Calculated properties

At the DFT (PBE) level, cubic TeZn (space group F-43m) (+0.75% (001) biaxial strain) (remark: doubtful) shows a mean electronic dielectric constant ε∞ of 9.281. When unstrained TeZn (cubic, F-43m) is measured, the electronic permittivity is 7.3 (300 K).
At the LAK level, monoclinic ordered Zr0.5Ti0.5SeTe (space group P2/m) shows a density of states within about 0.2 eV of the Fermi energy of 0.228 states/eV per atom.
At the PET-MAD-S 1.6+D3(BJ) (machine-learned potential) level, KLiTa2O6 (space group R32) (at 1.5 GPa) shows a cell volume per atom of 11.8 A^3/atom.
At the PBE0 level, monoclinic Au2FeO4Sc (space group C2/m) (+0.5% (001) biaxial strain) shows a total magnetic moment per atom of 0.00 μB per atom.
At the DFT (PBEsol) level, W3GeO8 (space group Pmmm) (on the lattice of Sn3GeO8) shows a density of states within about 0.4 eV of the Fermi energy of 0.612 states/eV per atom.
According to DFT (PBE), tetragonal Al2NiRh (space group P4/mmm) has an elastic stiffness coefficient c13 of 145.0 GPa, an elastic stiffness coefficient c33 of 228.8 GPa, an elastic stiffness coefficient c44 of 113.3 GPa, a polycrystalline Poisson's ratio ν (Hill average) of 0.301, a longitudinal wave speed cL in a polycrystal of 6.343 km s⁻¹ and a shear sound speed (polycrystalline) of 3.385 km s⁻¹.
At the DFT (PBEsol) level, stishovite (O2Si) (space group P4_2/mnm) (-3.6% axial strain in the [110] direction) shows an E(ε) − E(0) of 20.77 meV per atom and a uniaxial stress (+ tensile, − compressive) of -24.00 GPa.
At the DFT (PBE) level, tetragonal GeSiW (space group I4mm) (-1% (001) biaxial strain) shows a cell length a of 3.254 Å, a c of 8.120 Å, a volumetric mass density of 10.99 g/cm³, an average distance from each atom to its closest neighbor of 2.642 Å, a shortest Ge–neighbor distance in the first coordination shell of 2.659 Å and a distance from germanium to the furthest atom in its first coordination sphere of 2.694 Å.
According to HSE06@PBE, monoclinic As2Ga3P (space group Cc) has a calculated band gap of 1.71 eV.
According to DFT (PBEsol), cubic Li3Pt (space group Fm-3m) has a volumetric mass density of 6.481 g/cm³.
According to DFT (LDA), B1 PbS (+1% biaxial strain parallel to (001), zero out-of-plane strain) (remark: without LO-TO splitting) has a highest Γ-point phonon frequency of 54 cm⁻¹. Experimentally, unstrained PbS (Fm-3m) has a highest zone-centre phonon of 65.04 cm⁻¹ (300 K, zone-centre TO phonon).
According to DFT (PBEsol), LiAlNbP3 (space group Ama2) has a volumetric mass density of 3.203 g/cm³, an average distance from each atom to its closest neighbor of 2.388 Å, a cell length a of 4.999 Å, a unit cell dimension b of 6.969 Å, a c of 13.08 Å and a mean distance between the niobium site and the 5 closest atoms of 2.460 Å.
At the DFT (PBE) level, rhombohedral Bi3Sb5 (space group R3m) shows a Voigt–Reuss–Hill shear modulus of 20.40 GPa, a VRH Young's modulus of 50.87 GPa, an elastic stiffness coefficient c11 of 81.69 GPa, an elastic stiffness coefficient c12 of 23.53 GPa, an elastic stiffness coefficient c13 of 20.37 GPa and an elastic stiffness coefficient c33 of 35.29 GPa.
At the DFT (PBE) level, tetragonal B2S2Te (space group I4_1md) shows a formation energy from the elements of -0.13 eV/atom.
According to revPBE, rhombohedral ordered HTa0.5Nb0.5O3 (space group R3) has an effective mass of electrons of 0.60 m_0.
At the DFT (LDA) level, orthorhombic Co3MoNb3Ru5 (space group Pmm2) (+1% axial strain in the [001] direction) shows a calculated band gap of 0.00 eV.
According to DFT (LDA), orthorhombic AlBN2 (space group Pmma) has a formation energy from the elements of -1.11 eV/atom.
At the DFT (PBEsol) level, rock-salt CV (space group Fm-3m) (+1.6% (001) biaxial strain) shows a cell volume per atom of 9.0 A^3/atom. As measured, unstrained CV (Fm-3m) has a volume of 9.14 Å³/atom (diffraction).
At the optB88-vdW level, tetragonal BrCa2ClH2 (space group P4mm) shows a compression modulus of 39 GPa.
At the PET-OMAD-S+D3(BJ) (machine-learned potential) level, rhombohedral InS (space group R3m) shows a formation energy from the elements of -0.59 eV/atom. Experimentally, InS (Pnnm) has a formation enthalpy of -138.1 kJ/mol (298.15 K).
At the hybrid DFT (HSE06) level, tetragonal ordered Sr0.5Ba0.5HfO3 (space group P4/mmm) shows a calculated band gap of 5.11 eV.
At the DFT (r2SCAN) level, WS3 (space group P6/mmm) (at 2 GPa) shows a density of states within about 0.4 eV of the Fermi energy of 0.480 states/eV per atom.
According to MACE-MPA-0 (machine-learned potential), orthorhombic MnNi2Pt (space group Pmmm) has a Voigt–Reuss–Hill shear modulus of 81.15 GPa, a VRH Young's modulus of 211.8 GPa, a polycrystalline Poisson's ratio ν (Hill average) of 0.305, a longitudinal wave speed cL in a polycrystal of 4.947 km s⁻¹, a shear sound speed (polycrystalline) of 2.621 km s⁻¹ and a θD^el of 371.8 K.
According to DFT (LDA), a 2D sheet of ordered W0.5Mo0.5S2 (remark: without LO-TO splitting) has a highest Γ-point phonon frequency of 465 cm⁻¹.
According to DFT (PBEsol), cubic O4SiTi (space group F-43m) (in the GeSiO4 lattice) (remark: doubtful) has an elastic stiffness coefficient c12 of 156.2 GPa, a polycrystalline Poisson's ratio ν (Hill average) of 0.456, a longitudinal wave speed cL in a polycrystal of 9.405 km s⁻¹, a shear sound speed (polycrystalline) of 2.668 km s⁻¹ and a θD^el of 340.1 K.
At the PBE0@PBE level, LiNbO3-type MgO3Si shows a calculated band gap of 7.74 eV. Experimentally, MgO3Si (enstatite, Pbca) has a band gap of 8.8 eV (300 K, normal-incidence specular reflectance).
At the DFT (PBE) level, m-O2Zr shows an effective mass of electrons of 1.68 m_0.
At the DFT (PBEsol) level, orthorhombic HfN3NbTi (space group Imm2) (in the HfZrTiN3 lattice) shows an average distance from each atom to its closest neighbor of 2.185 Å and a mean distance between the niobium site and the 6 closest atoms of 2.242 Å.
According to DFT (r2SCAN), BaIr2Bi2 (space group I4/mmm) has a density of states within about 0.2 eV of the Fermi energy of 0.551 states/eV per atom.
At the DFT (PBE) level, ScVPSb (space group P63mc) (+1.12% shear strain between [0001] and [11-20]) shows a calculated band gap of 0.00 eV.
According to HSE06@PBE, rhombohedral N8SiZr5 (space group R-3m) has a calculated smallest direct gap of 2.206 eV.
At the HSE06@PBE level, a 2D sheet of S5SeW3 (uniaxially strained by +0.75% along a shortest lattice vector) shows a calculated smallest direct gap of 2.289 eV.